DFT results

Within r2SCAN+rVV10, PbSnGeTe3 [P3m1] is found to have an average volume per atom of 30.8 Å3/atom.

Y2GaPb5 [P4/mmm] was studied in r2SCAN meta-GGA, where its average volume per atom equals 27.2 Å3/atom.

Within HSE06 hybrid DFT, Ga2Al2C3 [R-3m] is found to have an average volume per atom of 11.9 Å3/atom.

Within r2SCAN meta-GGA, MgW2C3 [P6_3/mmc] is found to have an average volume per atom of 10.7 Å3/atom.

MgNb6O16 [Cm] was studied in DFT (PBEsol), where its average volume per atom equals 11.7 Å3/atom.

Pt3Hf3Re8Se12S16 [P-1] was studied in vdW-DF-cx, where its average volume per atom equals 20.9 Å3/atom.

Within r2SCAN meta-GGA, BaO [P6_3/mmc] is found to have an average volume per atom of 24.9 Å3/atom.

KSnSb [R3m] was studied in HSE06 hybrid DFT, where its average volume per atom equals 37.0 Å3/atom. When KSnSb (P63mc) is measured, the volume is 35.89 Å³/atom (diffraction).

NdCoC2 [Cc] was studied in r2SCAN meta-GGA, where its average volume per atom equals 12.9 Å3/atom.

Within r2SCAN meta-GGA, Mn3Co3Ge2P [P-62m] is found to have an average volume per atom of 12.3 Å3/atom.

Within r2SCAN meta-GGA, FeCoPt [I4mm] is found to have an average volume per atom of 12.9 Å3/atom.

Within r2SCAN meta-GGA, Y3SnSe2 [P-3m1] is found to have an average volume per atom of 26.2 Å3/atom.

RuPt5 [P4/mmm] was studied in r2SCAN meta-GGA, where its average volume per atom equals 15.0 Å3/atom.

Cs2RbBaBiZrTe3 [P21/c] was studied in r2SCAN meta-GGA, where its average volume per atom equals 51.2 Å3/atom.

Within DFT (PBEsol), Sc2Pd4SnGe [P4/mmm] is found to have an average volume per atom of 16.4 Å3/atom.

Within r2SCAN meta-GGA, W2OsN [P-6m2] is found to have an average volume per atom of 12.6 Å3/atom.